DFT results

YAl3O6 (R3), -2.4% uniaxial strain along [0001] | HSE06@PBE | calculated min. direct gap: 6.893 eV
HfZr<sub>2</sub>MoC<sub>2</sub>N<sub>2</sub> (Cm), (001)-plane biaxial strain: +2.25%, cell clamped out of plane | revTPSS | DOS near E<sub>F</sub> (about ±0.2 eV): 0.499 states/eV per atom
cubic perovskite barium titanate, P = 4 GPa, initial structure Pm-3m | LDA | average volume per atom: 12.0 Å³ per atom [experiment: BaTiO3 (Pm-3m) at ambient pressure: volume 12.86 Å³/atom (diffraction)]
zinc-blende SiGe (F-43m), -0.8% biaxial strain in the (110) plane | GGA-PBE (remark: without LO-TO splitting) | ω<sub>max</sub>(Γ): 404 cm^-1 [experiment: Si0.5Ge0.5 (diamond-type random alloy, Fd-3m): highest zone-centre phonon 490 cm⁻¹ (film, 300 K, Raman scattering)]
MgCd<sub>2</sub>HgSe<sub>4</sub> (Pmm2), uniaxial strain ∥ [010]: +3% | HSE06@PBE | calculated electronic band gap: 1.20 eV
Li<sub>3</sub>Au (Fm-3m) | WC | DOS near E<sub>F</sub> (about ±0.2 eV): 0.329 states/eV per atom | avg. Fermi velocity v<sub>F</sub>: 7.198 10⁵ m/s
MoTaS4 (P-6m2) | r²SCAN+D3(BJ) | ρ: 6.004 g/cc | mean nearest-neighbour (NN) spacing: 2.433 Å | a-axis length: 3.247 Å | c-axis length: 12.27 Å | average distance from the Ta site to its 6 nearest neighbors: 2.448 Å
YTiFe<sub>2</sub>Co<sub>2</sub> (Imm2) | GGA-PBE (remark: doubtful) | magnetic moment per atom: 0.79 μB per atom
BiFe<sub>2</sub>AlO<sub>6</sub> (R3), (0001) in-plane biaxial strain of -0.8% | GGA-PBE | directionally averaged hole effective mass (harmonic mean): 1.607 m_0 | largest local magnetic moment (spin contribution): 3.514 Bohr magnetons | E<sub>strain</sub>: 1.565 meV per atom | average in-plane normal stress (+ tensile, − compressive): -2.464 GPa
PdCd3 (Pm-3m) | GGA-PBE | ρ: 9.650 g/cc | mean nearest-neighbour (NN) spacing: 3.000 Å | a-axis length: 4.242 Å | average distance from the Cd site to its 12 nearest neighbors: 3.000 Å
ordered Ge<sub>0.25</sub>Si<sub>0.75</sub> (R3m), (0001) in-plane biaxial strain of -1.5% | LDA (remark: without LO-TO splitting) | ω<sub>max</sub>(Γ): 517 cm^-1 [experiment: Ge0.25Si0.75 (diamond-type random alloy, Fd-3m): highest zone-centre phonon 502 cm⁻¹ (film, 300 K, Raman scattering)]
NaZn2 (P6/mmm), at 8 GPa | GGA-PBEsol | dilatation ΔV/V: -14.43 %
Cd<sub>5</sub>HgSe<sub>6</sub> (P-3m1), 0.5 GPa | GGA-PBEsol | average volume per atom: 22.2 Å³ per atom
Co<sub>3</sub>NiAl<sub>4</sub> (R3) | PET-OMat-S (machine-learned potential) | formation energy per atom: -0.47 eV atom⁻¹
In<sub>2</sub>AlAs<sub>2</sub>Sb (Imm2) | LDA (remark: without LO-TO splitting) | ω<sub>max</sub>(Γ): 334 cm^-1
ordered Hf<sub>0.5</sub>Zr<sub>0.5</sub>Se<sub>2</sub>, freestanding sheet, uniaxially strained in-plane by +1.2%, normal to a shortest lattice vector | GGA-PBE | calculated electronic band gap: 0.42 eV
NaLaSn<sub>2</sub>O<sub>6</sub> (I-42m) | GGA-PBEsol | average volume per atom: 12.9 Å³ per atom
Mn<sub>2</sub>AuAl (Pmmm), (001)-plane biaxial strain: +1.5%, cell clamped out of plane | r²SCAN | DOS near E<sub>F</sub> (about ±0.2 eV): 0.609 states/eV per atom | avg. Fermi velocity v<sub>F</sub>: 4.063 10⁵ m/s | spin polarisation near the Fermi level: -45.47 % | largest local magnetic moment (spin contribution): 3.643 Bohr magnetons
Ca<sub>2</sub>SnZrO<sub>6</sub> (Fm-3m), 10 GPa | PET-MAD-S 1.6+D3(BJ) (machine-learned potential) (remark: without LO-TO splitting) | ω<sub>max</sub>(Γ): 969 cm^-1
C<sub>3</sub>Si (P-4m2), (001) in-plane biaxial strain of -1% | rSCAN | average volume per atom: 7.8 Å³ per atom
Ga<sub>2</sub>Al<sub>2</sub>P<sub>3</sub>As (Pm), (100) in-plane biaxial strain of +2.4% | LDA | calculated min. direct gap: 0.935 eV
TiTaSiGe (Pmmm), (001) in-plane biaxial strain of -2% | TPSS | calculated electronic band gap: 0.00 eV
SnSi<sub>3</sub>C<sub>2</sub>Ge<sub>2</sub> (P3m1) | r²SCAN+SOC (remark: doubtful: it includes the strain energy of another functional's geometry) | formation energy per atom: 0.19 eV atom⁻¹
Pb<sub>3</sub>Si<sub>3</sub>Sb<sub>8</sub> (Pm) | PET-MAD-S 1.6 (machine-learned potential) | wavenumber of the lowest-lying optical phonon at the Brillouin zone centre (negative if imaginary): -25.89 cm^-1
ordered Hf<sub>0.5</sub>Zr<sub>0.5</sub>O<sub>2</sub> (Pmmn) | LDA | calculated min. direct gap: 4.102 eV
YAl<sub>3</sub>Sb<sub>4</sub> (Pmm2) | r²SCAN | average volume per atom: 30.6 Å³ per atom
beryllium selenide (F-43m), constrained to the BeS lattice | GGA-PBEsol | mean nearest-neighbour (NN) spacing: 2.096 Å | average distance from the Se site to its 4 nearest neighbors: 2.096 Å
In2GaAlSb4 (R3m) | SevenNet-0+D3(BJ) (machine-learned potential) (remark: without LO-TO splitting) | ω<sub>max</sub>(Γ): 283 cm^-1
Mn2BiVO6 (Cmcm) | PBE+U | formation energy per atom: -2.12 eV atom⁻¹
TeSe<sub>2</sub> (P4<sub>3</sub>2<sub>1</sub>2), (110) in-plane biaxial strain of +1% | HSE03 (remark: doubtful: the step to a band edge, which was taken from another method's bands, may not hold here) | calculated electronic band gap: 0.97 eV
Cs2ClBr (R-3m) | TPSS | formation energy per atom: -1.97 eV atom⁻¹
WC-type niobium nitride (P-6m2), constrained to the WN lattice | GGA-PBEsol | mean nearest-neighbour (NN) spacing: 2.185 Å | average distance from the Nb site to its 6 nearest neighbors: 2.185 Å